Calculated properties

formula & space group & system & observed & functional & remark & result \\
\hline
MgP$_{3}$ & R$\bar{3}$m & lattice parameters set to AlP$_{3}$ values & - & PBEsol & - & theoretical E$_{gap}$ 0.00 eV \\
LiScNiSi & F$\bar{4}$3m & - & - & BLYP & - & harmonic average of the effective mass of holes over crystal directions 0.412 m0; G$_{VRH}$ 59.98 GPa; aggregate Young's modulus Y (VRH) 150.9 GPa; C$_{11}$ 167.0 GPa; C$_{12}$ 72.52 GPa \\
Zr2NbIr & Ama2 & - & - & PBEsol & - & DOS near E$_{F}$ (about ±0.2 eV) 0.931 states/eV per atom; G$_{VRH}$ 45.11 GPa; aggregate Young's modulus Y (VRH) 124.7 GPa; Poisson's ratio (Voigt–Reuss–Hill average) 0.382; v$_{L}$ (polycrystal) 4.717 km/s; polycrystalline shear wave velocity 2.059 km/s \\
ordered MnCd$_{0.5}$Hg$_{0.5}$S$_{1.5}$Se$_{0.5}$ & Pm & - & - & MACE-MPA-0 (machine-learned potential) & not the ground state; without LO-TO splitting & ω$_{max}$(Γ) 279 cm-1 \\
Ba$_{2}$Bi$_{2}$O$_{2}$S$_{3}$ & C2/m & -0.75% isotropic strain within the (100) plane & - & r2SCAN & - & strain energy 0.656 meV per atom; mean in-plane stress σ$_{∥}$ (positive = tensile) -0.567 GPa \\
MgScB$_{4}$ & Pmmm & superlattice, 1/1 stacking & - & PBEsol & - & electron-phonon coupling constant λ 0.287; electron mean free path at 300 K 17.66 nm \\
Sr2FeWO6 & Fm-3m & - & - & v2-sregTM & doubtful: the run may have ended in a false, metastable or unconverged electronic or spin state & net spin moment 0.16 μB per atom \\
Al$_{4}$AsS$_{3}$ & I4/mmm & uniaxial [001] strain of +1.2% & - & rVV10 & - & theoretical E$_{gap}$ 0.00 eV \\
ordered Ba$_{0.5}$Sr$_{0.5}$ICl & R3m & - & - & rev-vdW-DF2 & doubtful: the cell and its end members may not have kept one structure & BaSrCl$_{4}$–BaSrI$_{4}$ mixing energy (R$\bar{3}$m endmembers as reference) 66.27 meV per atom \\
Ag$_{3}$In$_{2}$GaO$_{6}$ & C2/m & - & - & PET-OMAD-S (machine-learned potential) & - & cell volume per atom 13.7 A^3/atom \\
Hf3NbBi2P2 & P3m1 & - & - & PBEsol & - & DOS near E$_{F}$ (about ±0.2 eV) 0.342 states/eV per atom; G$_{VRH}$ 67.59 GPa; aggregate Young's modulus Y (VRH) 171.9 GPa; C$_{11}$ 187.0 GPa; C$_{12}$ 84.96 GPa; C$_{13}$ 98.54 GPa \\
Ti$_{2}$V$_{3}$Fe & R$\bar{3}$m & - & - & HSE06 & - & E$_{f}$ 0.04 eV per atom \\
ordered Mg$_{0.5}$Zn$_{0.5}$O & R$\bar{3}$m & - & - & PBEsol & - & E$_{f}$ -2.08 eV per atom \\
Mo$_{2}$IrRh & P4/mmm & (001) plane strained biaxially by +2.4%, remaining dimensions unchanged & - & MACE-MPA-0 (machine-learned potential) & - & lowest q = 0 optical phonon frequency ν$_{opt}$ (minus sign if imaginary) 50.55 cm-1 \\
Hf$_{2}$NiAl$_{3}$ & R$\bar{3}$m & - & - & HSE06 & - & cell volume per atom 16.2 A^3/atom \\
Al$_{4}$Se$_{3}$SCl$_{4}$ & P1 & - & - & rVV10 & - & E$_{f}$ -1.30 eV per atom \\
LiCd$_{2}$AlSe$_{4}$ & I$\bar{4}$ & 4 GPa & - & DD-r²SCANH & - & theoretical minimum vertical band gap 3.492 eV \\
SnSi7 & I-42m & -1% biaxial strain in the (001) plane & - & HSE06 & - & theoretical E$_{gap}$ 0.91 eV \\
BaAuSi$_{3}$ & I4mm & - & - & SevenNet-0 (machine-learned potential) & without LO-TO splitting & ω$_{max}$(Γ) 287 cm-1 \\
B2 RuZr & - & - & - & r2SCAN & - & DOS near E$_{F}$ (about ±0.2 eV) 0.259 states/eV per atom; ⟨v$_{F}$⟩ 7.413 10⁵ m/s \\
3R-niobium(IV) sulfide & - & shear strain of +3% between the [11$\bar{2}$0] and [0001] directions & unstrained NbS2 (P63/mmc): band gap 0 eV (a metal, no gap) & HSE12s & - & theoretical E$_{gap}$ 0.00 eV \\
LaY$_{2}$Rh$_{3}$C$_{6}$ & C2 & - & - & SG4 & doubtful: it includes the strain energy of another functional's geometry & YRhC$_{2}$–LaRhC$_{2}$ mixing energy (Amm2 endmembers as reference) 16.39 meV per atom \\
magnesium boronitride (Mg$_{3}$BN$_{3}$) & P4/mmm & - & - & PBEsol & without LO-TO splitting & ω$_{max}$(Γ) 1744 cm-1 \\
Y$_{2}$BiO$_{2}$ & I4/mmm & +4.5% uniaxial deformation along [100], cell otherwise fixed & - & AM05 & - & DOS near E$_{F}$ (about ±0.2 eV) 0.131 states/eV per atom \\
CuNiSn4 & P4/mmm & - & - & SevenNet-0 (machine-learned potential) & - & C$_{44}$ 9.81 GPa; Poisson's ratio (Voigt–Reuss–Hill average) 0.400; v$_{L}$ (polycrystal) 3.277 km/s; polycrystalline shear wave velocity 1.339 km/s; Debye temperature from elastic wave velocities 161.1 K \\
MgZn$_{2}$O$_{3}$ & I$\bar{4}$m2 & +2% isotropic strain within the (001) plane & - & PBEsol+U & - & cell volume per atom 11.5 A^3/atom \\
SrCu2Sn & R-3m & - & - & HSE06 & - & theoretical E$_{gap}$ 0.00 eV \\
In3P2As & Imm2 & - & - & GFN1-xTB (tight binding) & - & K$_{0}$ 62 GPa \\
ordered ZnS$_{0.25}$Se$_{0.75}$ & P3m1 & -1% isotropic strain within the (0001) plane & - & r2SCAN & - & a 3.912 Å; cell length c 13.06 Å; density ρ 5.090 g/cc; mean nearest-neighbor separation 2.395 Å; shortest S–neighbor distance in the first coordination shell 2.334 Å; distance from sulfur to the furthest atom in its first coordination sphere 2.372 Å \\
InAl4As2Sb3 & Cm & +1% uniaxial strain along [010] & - & HSE06 & - & distance from indium to the furthest atom in its first coordination sphere 2.796 Å; mean lateral strain ε$_{lat}$ -0.254 % \\
Zn3As2O8 & P-1 & - & Zn3As2O8 (P21/c): volume 11.87 Å³/atom (diffraction) & PBEsol & - & cell volume per atom 12.2 A^3/atom \\
InGeSb & Cm & on the lattice of InGeBi & - & HSE06 & without LO-TO splitting & ω$_{max}$(Γ) 110 cm-1 \\